Simulation summary

ordered MgS0.2Se0.2Te0.6 in R3m, +1.6% uniaxial strain along [0001] by PBEsol -> volume 29.7 Å³ per atom
ordered Al0.25In0.75OF in P3m1 by PBEsol -> theoretical density 4.944 g/cm³, average nearest-neighbor distance ⟨d_NN⟩ 1.938 Å, lattice parameter a 6.878 Å, unit-cell parameter c 4.193 Å, mean separation ⟨d⟩ between indium and its 5 closest neighbors 2.078 Å
AgCuMgSnTe4 in I-4, -2% uniaxial strain along [001] by GW (G₀W₀@HSE06) -> theoretical minimum direct band gap 0.873 eV
Zr2TiSiO8 in Imm2 by MACE-MPA-0 (machine-learned potential) -> formation enthalpy -3.13 eV/atom
kesterite Cu2ZnSnSe4 in I-4, at 6 GPa by PBEsol -> volume 21.0 Å³ per atom; vs lab value: Cu2ZnSnSe4 (I-42m) at ambient pressure: volume = 22.93 Å³/atom (diffraction)
V5MoN6 in P-62m by r2SCAN -> volume 8.8 Å³ per atom
Br in I4/m by r2SCAN+D3(BJ) -> volume 35.5 Å³ per atom; vs lab value: Br (Cmce): volume = 33.99 Å³/atom (250 K, diffraction)
PbV2O6 in C222 by PBEsol -> formation enthalpy -2.15 eV/atom; vs lab value: PbV2O6 (Pnma): formation enthalpy = -1842 kJ/mol (room-temperature solution calorimetry)